First-principles data

[PET-OMat-S (machine-learned potential)] InGa2AsSb2 [Imm2]: ΔE_f = -0.18 eV/atom
[SevenNet-l3i5 (machine-learned potential)] Ge3SnSi4 [Cm]: ΔE_f = 0.04 eV/atom
[LDA] InAlN2 [Pna21], (010) surface, t_film = 10.0 Å (remark: doubtful: it includes the strain energy of another functional's geometry): surface energy per unit area = 2.14 J m⁻²
[PBEsol] Ti3Pd4In2 [P-3m1], (10-10) surface, t_film = 7.7 Å: surface energy per unit area = 1.66 J m⁻²
[HSE06] Ba2Sr2P2O [I4/mmm]: theoretical band gap = 1.28 eV
[HSE03] InGa2BAs4 [R3m], (11-20) surface, t_film = 7.8 Å: theoretical band gap = 1.25 eV
[r2SCAN] Cu2AsCl [P3m1], (11-20) surface, t_film = 10.0 Å (remark: doubtful): electronic density of states near the Fermi level (within about 0.2 eV) = 0.314 states/eV per atom
[HISS] Ca2Ir4ZnGa3 [P-4m2]: electronic density of states near the Fermi level (within about 0.4 eV) = 0.264 states/eV per atom
[PBEsol] FeCo3Pd2 [P-3m1], (10-10) surface, 9.0 Å film: electronic density of states near the Fermi level (within about 0.2 eV) = 1.080 states/eV per atom, spin polarization around the Fermi energy = -67.75 %, largest on-site spin moment = 2.714 μB
[N12-SX] LaIrPtSi2 [P4/nmm], (100) surface, t_film = 8.4 Å (remark: doubtful: it includes the strain energy of another functional's geometry): surface energy per unit area = 1.94 J m⁻²
[r2SCAN] CuAsSe2 [Pna21], (100) surface, t_film = 3.8 Å: theoretical band gap = 0.70 eV
[PBEsol+DMFT] Nb5Mn4Ru [P4/mmm]: largest long-lived d-shell local moment in the paramagnetic state = 0.195 μB, largest instantaneous d-shell moment m_inst = 1.833 μB, quasi-particle mass in units of the bare band mass = 1.230
[r2SCAN] Sn7Ge4Si [P3m1], neutral germanium-site vacancy (site 3 of 4), pure-element reservoirs, 36-atom supercell: formation energy E_f = 1.97 eV
[HSE03] SrRhZn [P4/nmm], (100) surface, 6.7 Å film (remark: doubtful): work function Φ = 3.17 eV
[r2SCAN] Ni5Al [P-62m], substitutional mercury impurity at the aluminum site, sublattice concentration 1/6: a-axis lattice constant = 4.339 Å, c = 4.070 Å, mean distance between the dopant and its 12 nearest neighbours = 2.582 Å, lattice volume change on a per-atom basis = 1.985 %
[HISS] Zr4N3 [C2/m], neutral nitrogen-site vacancy (site 2 of 2), 42-atom simulation cell: electronic density of states near the Fermi level (within about 0.4 eV) = 0.328 states/eV per atom
[PBEsol] GaAl4Sb5 [I-4m2], (100) surface, t_film = 4.4 Å: surface energy per unit area = 0.53 J m⁻²
[MS1] La2AlSi [Amm2], neutral lanthanum-site vacancy (next to 3 Al and 4 Si), 48-atom simulation cell: electronic density of states near the Fermi level (within about 0.4 eV) = 0.760 states/eV per atom
[LAK] TaW2CN2 [P3m1], neutral W vacancy (next to 6 N), 24-atom cell: electronic density of states near the Fermi level (within about 0.4 eV) = 0.242 states/eV per atom
[EV93] Sc2Al3N5 [Imm2], substitutional carbon impurity at the nitrogen site (next to 4 Al), sublattice concentration 1/25: theoretical widest gap in the density of states around E_F = 1.755 eV, theoretical energy gap between occupied and unoccupied states = 0.568 eV
[HLE16] Rb2PbTe2 [Ibam], substitutional tin impurity at the lead site, sublattice concentration 1/6: theoretical widest gap in the density of states around E_F = 2.015 eV, theoretical energy gap between occupied and unoccupied states = 2.015 eV
[HSE06] LiBaBi [P4/nmm], (100) surface, t_film = 10.0 Å: E_vac − E_VBM = 3.19 eV
[r2SCAN] SnGe7 [Imm2]: a-axis lattice constant = 4.084 Å, b lattice parameter = 26.85 Å, c = 7.089 Å
[HSE06] Ag5ZnAs [P4/mmm]: theoretical band gap = 0.00 eV
[r2SCAN] Cu2HgSnTe4 [I-42m], substitutional chlorine impurity at the tellurium site, sublattice concentration 1/16: a-axis lattice constant = 6.192 Å, c = 12.55 Å, mean distance between the dopant and its 4 nearest neighbours = 2.783 Å, lattice volume change on a per-atom basis = -0.722 %
[LDA] P2S3 [Pmn21], nanosheet, 3L: E_vac − E_VBM = 6.06 eV
[r²SCAN+SOC] La2ScPd4Si3 [P-4m2], neutral palladium-site vacancy (site 3 of 3), 30-atom simulation cell: electronic density of states near the Fermi level (within about 0.4 eV) = 0.638 states/eV per atom
[HSE12s] PdCuTe4 [P2/m], neutral palladium-site vacancy, 24-atom simulation cell (remark: doubtful: the cells may differ in a second way, such as a distortion that only some of them made, so their differences needn't come from the stated change): electronic density of states near the Fermi level (within about 0.4 eV) = 0.386 states/eV per atom
[r2SCAN] Ti2IrSi2 [P4/mbm], substitutional gold impurity at the iridium site, sublattice concentration 1/8: electronic density of states near the Fermi level (within about 0.4 eV) = 0.469 states/eV per atom
[HSE06] Cd2Hg8S5Se5 [P1]: theoretical widest gap in the density of states around E_F = 0.369 eV, theoretical energy gap between occupied and unoccupied states = 0.369 eV
[PET-OMat-S (machine-learned potential)] marcasite-type CoSe2: volume = 17.3 Å³/atom; vs measured: CoSe2 (Pa-3): volume 16.76 Å³/atom (diffraction)
[HSE03] SrLa2Ag [P4mm], (110) surface, 5.3 Å film: electronic density of states near the Fermi level (within about 0.2 eV) = 0.876 states/eV per atom